DFT results

| compound | symmetry | case | method | remark | calculated band gap [eV] | experimental value |
|---|---|---|---|---|---|---|
| chalcopyrite CuGaTe2 | - | uniaxial strain ε = +0.5% along [110] | GW (G0W0@PBE) | - | 0.9 | unstrained CuGaTe2 (chalcopyrite, I-42d): band gap 1.24 eV (direct) |
| BaBi2Al2O7 | R32 | - | M06-2X | - | 7.4 | - |
| GaAl4BP6 | Cm | uniaxial strain ε = +1% along [010] | evGW0@r2SCAN | - | 2.1 | - |
| Sc2Zn | I4/mmm | - | LDA | - | 0.0 | - |
| Mn2Fe3In4 | P-3m1 | pressure: 12 GPa | HSE06 | - | 0.0 | - |
| CrPd9Au2 | I4/mmm | I4/mmm order with 67% unlike pairs | PBEsol+DMFT | - | 0.0 | - |
| KInTe | Cmcm | - | vdW-DF | - | 0.0 | - |
| Y3PdIn5 | P-62m | uniaxial strain ε = +1.5% along [1-100] | optPBE-vdW | - | 0.0 | - |
| MgTe2 | R-3m | - | HSE06 | - | 0.0 | - |
| MgC2 | P42/mnm | - | rSCAN | - | 2.9 | - |
| Au7Cu | I4/mmm | - | HISS | - | 0.0 | - |
| CuNi2In | I-4m2 | on the lattice of PtNi2In | LDA | - | 0.0 | - |
| α-Hg | - | - | HSE06 | - | 0.0 | band gap 0 eV (solid, a metal, no gap) |
| KNaLiCu3P2 | R3m | - | HSE06 | - | 1.2 | - |
| SrCuO2 | Cmcm | +2% uniaxial strain along [010], other dimensions held | HSE06 | doubtful | 0.4 | unstrained SrCuO2 (Cmcm): band gap 1.42 eV (single crystal, 300 K, polarized absorption) |
| CoNi2InSb | P3m1 | - | PBEsol+DMFT | - | 0.0 | - |
| KNaSrCaI6 | R3 | uniaxial strain ε = +1% along [11-20] | HSE06 | - | 5.2 | - |
| Nb7Pt | I4/mmm | - | PBEsol | - | 0.0 | - |
| Cu2AuIn4 | C2/m | - | r²SCAN | - | 0.0 | - |
| Pd8Ga6SnGe | R3 | +1% (0001) biaxial strain, out-of-plane dimension fixed | BEEF-vdW | - | 0.0 | - |
| Cd6TiO8 | Fm-3m | pressure: 4 GPa | LC-ωPBE | - | 7.0 | - |
| PuIn3 | P4/mmm | - | HISS | not the ground state | 0.0 | - |
| LuHBrI | P-3m1 | P-3m1 order with 25% unlike pairs | revPBE0 | - | 4.8 | - |
| Co3Mo3Pt2 | Pmm2 | - | PBEsol+DMFT | - | 0.0 | - |